{"compound": "Sn2Ge2SeSTe2", "space_group": "#6", "system": "at 1 GPa", "method": "HSE06 hybrid DFT", "calculated min. direct gap [eV]": 0.500}
{"compound": "C3H3BrO2", "space_group": "#36", "system": "at 2 GPa", "method": "HSE06+D3", "lattice parameter along the a axis [Å]": 6.001, "cell parameter along the b axis [Å]": 10.30, "unit-cell edge length c [Å]": 6.339, "theoretical density [g/cc]": 2.559, "avg. NN distance rNN [Å]": 1.205, "smallest first-neighbour distance of hydrogen [Å]": 1.012, "experiment": "C3H3BrO2 (Cmc21): a = 6.503, b = 10.85, c = 6.429 Å (291 K, diffraction, on the paper's own axes)"}
{"compound": "CuGe4Se3Te2", "space_group": "#107", "system": "at 3 GPa", "method": "r2SCAN meta-GGA", "volume strain εV [%]": -5.510}
{"compound": "SnGeTe2", "space_group": "P4/mmm", "method": "rVV10", "formation energy from the elements [eV per atom]": -0.19}
{"compound": "HfV3", "space_group": "#129", "method": "HSE06 hybrid DFT", "calculated band-gap energy [eV]": 0.00}
{"compound": "Ga4AlBN4Sb2", "space_group": "#8", "method": "r2SCAN meta-GGA", "average distance from the N site to the atoms in its nearest-neighbour shell [Å]": 1.908}
{"compound": "Ru2CoAl", "space_group": "#123", "method": "optPBE-vdW", "C12 [GPa]": 113.0, "C13 [GPa]": 173.7, "C33 [GPa]": 299.3, "C44 [GPa]": 127.2, "highest spin magnetic moment among all atomic sites [μB]": 1.354, "ν_VRH": 0.306}
{"compound": "AgCu3", "space_group": "#12", "system": "+2.4% biaxial strain in the (001) plane", "method": "r2SCAN meta-GGA", "lattice parameter along the a axis [Å]": 8.914, "cell parameter along the b axis [Å]": 2.737, "unit-cell edge length c [Å]": 4.453, "theoretical density [g/cc]": 9.422, "avg. NN distance rNN [Å]": 2.562, "smallest first-neighbour distance of silver [Å]": 2.613}